{"compound": "HfZr4", "space_group": "I4/m", "method": "r²SCAN", "room-temperature resistivity [μΩ·cm]": 47.6}
{"compound": "ordered Hf0.5Zr0.5B2", "space_group": "#47", "system": "1:1 superlattice", "method": "PBEsol", "room-temperature resistivity [μΩ·cm]": 4.8}
{"compound": "full-Heusler SnPd2Lu", "system": "with the lattice vectors of ScPd2Sn", "method": "r²SCAN", "room-temperature resistivity [μΩ·cm]": 34.4, "expt.": "unstrained SnPd2Lu (Fm-3m): resistivity 64.4 μΩ cm (polycrystal, 300 K, ac van der Pauw four-probe)"}
{"compound": "AlCu2Hf", "space_group": "#194", "method": "r²SCAN", "room-temperature resistivity [μΩ·cm]": 21.5}
{"compound": "Cu2InNi", "space_group": "#119", "method": "PBEsol", "room-temperature resistivity [μΩ·cm]": 5.9}
{"compound": "NbV3Hf2N6", "space_group": "#187", "system": "with the lattice vectors of Hf2Ta3NbN6", "method": "r²SCAN", "room-temperature resistivity [μΩ·cm]": 81.1}
{"compound": "TiHfCu2Ge4", "space_group": "P4mm", "system": "on the lattice of TiTaCu2Ge4", "method": "PBEsol", "room-temperature resistivity [μΩ·cm]": 23.3}
{"compound": "InCu2Rh", "space_group": "#119", "method": "PBEsol", "room-temperature resistivity [μΩ·cm]": 7.4}
{"compound": "SnZnMg", "space_group": "#186", "method": "r²SCAN", "room-temperature resistivity [μΩ·cm]": 29.0}
{"compound": "GaLu2Te", "space_group": "#166", "method": "PBEsol", "room-temperature resistivity [μΩ·cm]": 35.7}
{"compound": "SnPd2Zr", "space_group": "#194", "method": "r²SCAN", "room-temperature resistivity [μΩ·cm]": 45.1}
{"compound": "NiCuV6", "space_group": "#200", "method": "r²SCAN", "remark": "doubtful", "room-temperature resistivity [μΩ·cm]": 153.1}
{"compound": "Al2LaYSi2", "space_group": "#164", "method": "r²SCAN", "room-temperature resistivity [μΩ·cm]": 25.2}
{"compound": "ordered Hf0.5Ti0.5Al3", "space_group": "#187", "method": "r²SCAN", "room-temperature resistivity [μΩ·cm]": 26.6}
{"compound": "CuPdLaCa", "space_group": "#216", "method": "PBEsol", "room-temperature resistivity [μΩ·cm]": 29.2}
{"compound": "RuNiGaMg", "space_group": "Pmmm", "method": "PBEsol", "room-temperature resistivity [μΩ·cm]": 9.5}